Lattice constant a: theory against experiment

### Ni7Zn6Ge2 (Fd-3m)
| source | value | notes |
|---|---|---|
| PBE | 11.51 Å | calculated |
| measured | 11.469 Å | filled Ni2Ti type, X-ray diffraction |

### chalcopyrite ZnSnAs2 (I-42d)
| source | value | notes |
|---|---|---|
| PBEsol | 5.845 Å | calculated |
| PBE | 5.938 Å | calculated |
| PBE0 | 5.878 Å | calculated |
| HSE06 | 5.885 Å | calculated |
| BLYP | 6.065 Å | calculated |
| r²SCAN+D3 | 5.832 Å | calculated |
| r2SCAN | 5.864 Å | calculated |
| LDA | 5.782 Å | calculated |
| measured | 5.852 Å | - |
| measured | 5.851 Å | experimental value quoted from earlier work |
| measured | 5.851 Å | chalcopyrite, 298 K |
| measured | 5.85 Å | - |

### LuTe2 (P4/nmm)
| source | value | notes |
|---|---|---|
| PBEsol | 4.349 Å | calculated |
| r2SCAN | 4.41 Å | calculated |
| measured | 4.222 Å | Cu2Sb type |

### PrNiO2 (P4/mmm)
| source | value | notes |
|---|---|---|
| PBEsol | 3.845 Å | calculated |
| measured | 3.94 Å | infinite-layer tetragonal, 300 K, powder XRD |

### GdMn2Si2 (I4/mmm)
| source | value | notes |
|---|---|---|
| PBEsol | 3.858 Å | calculated |
| measured | 3.947 Å | X-ray diffraction |

### Cu2HgI4 (P-42m)
| source | value | notes |
|---|---|---|
| r2SCAN | 6.099 Å | calculated |
| PBEsol | 5.999 Å | calculated |
| PBE | 6.165 Å | calculated |
| measured | 6.08 Å | diffraction |

### Mo3Ir (Pm-3n)
| source | value | notes |
|---|---|---|
| PBE | 4.991 Å | calculated |
| r2SCAN | 4.974 Å | calculated |
| PBEsol | 4.94 Å | calculated |
| measured | 4.97 Å | experimental value quoted from ICSD 600761 |
| measured | 4.968 Å | diffraction |

### Tl3VS4 (I-43m)
| source | value | notes |
|---|---|---|
| PBEsol | 7.431 Å | calculated |
| PBE | 7.678 Å | calculated |
| r²SCAN+D3 | 7.515 Å | calculated |
| HSE06 | 7.639 Å | calculated |
| r2SCAN | 7.591 Å | calculated |
| LDA | 7.317 Å | calculated |
| rev-vdW-DF2 | 7.545 Å | calculated |
| PBE0 | 7.632 Å | calculated |
| measured | 7.497 Å | cubic |
| measured | 7.51 Å | - |

### BaMnPF (P4/nmm)
| source | value | notes |
|---|---|---|
| PBEsol | 3.947 Å | calculated |
| r2SCAN | 4.253 Å | calculated |
| measured | 4.179 Å | powder |

### ThCo3 (R-3m)
| source | value | notes |
|---|---|---|
| PBEsol | 4.889 Å | calculated |
| measured | 5.038 Å | PuNi3 type |
| measured | 5.03 Å | rhombohedral |

### C4H12Cl2CuN20 (P4nc)
| source | value | notes |
|---|---|---|
| r²SCAN+D3(BJ) | 9.416 Å | calculated |
| measured | 9.513 Å | 294 K, diffraction |

### 2H-SnS2 (P-3m1)
| source | value | notes |
|---|---|---|
| rev-vdW-DF2 | 3.688 Å | calculated |
| PBEsol | 3.651 Å | calculated |
| PBE | 3.702 Å | calculated |
| PBE0 | 3.663 Å | calculated |
| MS2 | 3.68 Å | calculated |
| LDA | 3.632 Å | calculated |
| r2SCAN | 3.675 Å | calculated |
| HSE06 | 3.66 Å | calculated |
| measured | 3.646 Å | trigonal layered, single crystal, single-crystal XRD |
| measured | 3.649 Å | CdI2 type, single crystal, X-ray diffraction |
| measured | 3.639 Å | berndtite C6 |
| measured | 3.638 Å | hexagonal |

### SrPtGe (P213)
| source | value | notes |
|---|---|---|
| r2SCAN | 6.626 Å | calculated |
| measured | 6.602 Å | - |

### wurtzite MgSe (P63mc)
| source | value | notes |
|---|---|---|
| r2SCAN | 4.216 Å | calculated |
| PBEsol | 4.22 Å | calculated |
| PBE | 4.255 Å | calculated |
| HSE06 | 4.223 Å | calculated |
| measured | 4.145 Å | hexagonal |

### Na2MgPb (P63/mmc)
| source | value | notes |
|---|---|---|
| PBE | 5.144 Å | calculated |
| r2SCAN | 5.086 Å | calculated |
| PBEsol | 5.084 Å | calculated |
| measured | 5.11 Å | single crystal, 293 K, single-crystal X-ray diffraction |

### hexagonal ZnTe (P63mc)
| source | value | notes |
|---|---|---|
| HSE06 | 4.334 Å | calculated |
| r2SCAN | 4.312 Å | calculated |
| PBE | 4.36 Å | calculated |
| LDA | 4.235 Å | calculated |
| PBEsol | 4.28 Å | calculated |
| measured | 4.31 Å | wurtzite, 298 K |
| measured | 4.27 Å | diffraction |